DFT results

| Compound | Symmetry | Case | observed | Method | Largest spin moment on one atom [μB] |
|---|---|---|---|---|---|
| PrCoSi | P4/nmm | - | - | HISS | 2.071 |
| trigonal RuSrTeO6 | P312, #149 | -2.25% biaxial strain in the (0001) plane | - | SCAN | 1.490 |
| triclinic Ir2MgCa5O12 | P1, #1 | - | - | r2SCAN | 1.667 |
| cubic double perovskite NbCrSr2O6 | - | spins ferromagnetic | - | r2SCAN | 2.749 |
| orthorhombic FeNa2Br4 | Cmmm, #65 | spins 120° spiral | - | LDA | 3.470 |
| orthorhombic NiBiO3 | Imma, #74 | - | NiBiO3 (P-1): ordered moment = 1.76 μB (for Ni, 5 K, neutron powder diffraction) | HSE06 | 1.225 |
| rhombohedral CrLi2NaF6 | R-3, #148 | - | - | HSE06 | 2.863 |
| CrSI | Pmmn | - | - | v2-sregTM | 2.927 |
| Ag2MoBr6 | R-3 | - | - | HSE06 | 1.860 |
| monoclinic GaFeI6 | Cm, #8 | - | - | HSE06+D3 | 3.828 |
| rhombohedral ZrNiLa2O6 | R-3, #148 | on the lattice of La2NiTiO6 | - | PBEsol | 1.529 |
| monoclinic Nb2VAlO8 | Cm, #8 | spins alternating (010) planes | - | HSE06 | 1.820 |